monoclinic In2Ga2AlP5 [Cm] was studied in GGA-PBEsol, where its bulk modulus B_0 equals 77 GPa. Within r²SCAN+rVV10, the (001) surface of β-SbO2 [C2/c] (9.2 Å film) is found to have a workfunction of 5.28 eV. As measured, ZrO2 (phase not stated) has an electron affinity of 2.5 eV. Within GGA-PBEsol, the (100) surface of ZrO2 [P42/nmc] (3.6 Å film) is found to have a CBM depth below vacuum of 2.64 eV. The neutral Te vacancy (next to 2 In and 4 Li) in tetragonal LiInTe2 [P4/mmm] (32-atom supercell, elemental reference states) was studied in r²SCAN+D3(BJ)+SOC (remark: doubtful: it includes the strain energy of another functional's geometry), where its formation enthalpy equals 0.27 eV. Experiment gives AgInS2 (I-42d) a band gap of 1.87 eV (300 K). Within HSE06@PBE, tetragonal AgInS2 is found to have a calculated lowest direct band-gap energy E_dir of 1.322 eV. Within SevenNet-l3i5 (machine-learned potential), neutral F at an interstitial site in orthorhombic NaLiAl2Se4 [C222_1] (32-atom supercell, elemental reference states) is found to have a formation enthalpy of -3.55 eV. Measurements on PbS0.5Se0.5 (alloy, Fm-3m) find a band gap of 0.33 eV (300 K). tetragonal Pb2SSe [P4/mmm] was studied in LDA (remark: doubtful: the gap is so narrow that the bands may be crossed or inverted), where its calculated energy gap equals 0.06 eV. When GaSe (phase not stated) is measured, the electron affinity is 3.35 eV. Within PBE+D3(BJ), a 2D slab of epsilon-GaSe (3 monolayers) is found to have a CBM depth below vacuum of 4.06 eV.